Q: What does WC give for a (001)-cut slab of MgSiO3 (~7 Å thick, outermost O replaced by S)?
A: The ionization energy is 6.01 eV.

Task: estimate the HSE06@PBE result for zinc blende GaP(110) in F-43m, No. 216 (slab thickness = 15.4 Å).
Answer: ionization energy 5.74 eV
Measurements on it find an ionisation energy of 5.95 eV ((110) face).

Task: estimate the PBE+D3(BJ) result for trigonal SnSi5C6(10-10) in P31m, No. 157 (slab thickness = 14.3 Å).
Answer: ionization energy 5.86 eV

Q: What does r²SCAN give for orthorhombic Pb3Se2Te(001) in Immm, No. 71 (slab thickness = 19.8 Å)?
A: The ionization energy is 4.57 eV.

Task: estimate the r²SCAN result for a two-dimensional (2D) nanosheet of ZrS2 (at an in-plane biaxial strain of -0.75%).
Answer: ionization energy 6.64 eV

Task: estimate the GGA-PBE result for wurtzite ZnS(10-10) in P6_3mc, No. 186 (slab thickness = 16.7 Å).
Answer: ionization energy 6.01 eV
In experiments on ZnS (phase not stated), the ionisation energy is 7.5 eV.

Q: What does PBE+D3 give for corundum-type In2O3(0001) in R-3c, No. 167 (slab thickness = 9.8 Å)?
A: The ionization energy is 6.42 eV.
Experiment gives In2O3 (Ia-3) an ionisation energy of 8.15 eV.

Task: estimate the HSE result for the (110) facet of clausthalite (PbSe) (slab thickness = 13.2 Å).
Answer: ionization energy 5.09 eV